AuZn [Pmma] was studied in HSE12s, where its calculated band gap equals 0.00 eV. In the lab, AuZn (CsCl type, Pm-3m) shows a band gap of 0 eV (a metal, no gap).

Within RS-DDH, GeIn2MgN4 [I-42m] ((100) biaxial strain, ε_∥ = -1.5%, ε_⊥ = 0) is found to have a calculated band gap of 2.24 eV.

Within LDA, wurtzite TeZn (+1% equibiaxial strain in (11-20)) is found to have a calculated band gap of 0.82 eV. When TeZn (P63mc) is measured, the band gap is 2.3 eV (nanostructure, micro-photoluminescence of single nanowires at room temperature).

BCl2KO3Zn2 [R32] was studied in PBEsol, where its calculated band gap equals 3.82 eV. In the lab, BCl2KO3Zn2 (R32) shows an optical gap of 6.39 eV (UV absorption).